According to WC, pyrite FeS2 (Pa-3) (remark: doubtful: the gap is so narrow that the bands may be crossed or inverted) has a theoretical lowest direct band-gap energy E_dir of 0.175 eV.

According to DFT-PBEsol, Al3AsSb2 (P3m1) (+3% uniaxial strain along [0001], other dimensions held) (remark: doubtful: the gap is so narrow that the bands may be inverted) has an electron effective mass of 0.07 m_e.

At the MACE-MPA-0 (machine-learned potential) level, copper dialuminide (P-3m1) shows a V/N of 14.7 A^3/atom. In the lab, CuAl2 (I4/mcm) shows a volume of 14.96 Å³/atom (diffraction).

At the DFT-PBEsol level, chalcopyrite GaAlN2 (remark: without LO-TO splitting) shows a highest phonon wavenumber at q = 0 (without LO–TO splitting) of 712 cm-1.

According to HSE06@PBE, Ca2PI (R-3m) (-1.6% biaxial strain in the (11-20) plane) has a theoretical band gap of 2.31 eV.

According to MS2, Ge3Si (P-4m2) (+3% [001] uniaxial strain) has a strain energy per atom of 6.788 meV per atom and a longitudinal stress in uniaxial tension (+) or compression (−) of 3.388 GPa.

At the r2SCAN+D3(BJ) level, Mg2Si (Fm-3m) shows a theoretical lowest direct band-gap energy E_dir of 2.486 eV. As measured, Mg2Si (Fm-3m) has a smallest direct gap of 2.27 eV (antifluorite, E0 transition at k = 0, tentative assignment, electroreflectance).

At the DFT-PBEsol level, ScAlN2 (P3m1) (remark: without LO-TO splitting) shows a highest phonon wavenumber at q = 0 (without LO–TO splitting) of 662 cm-1.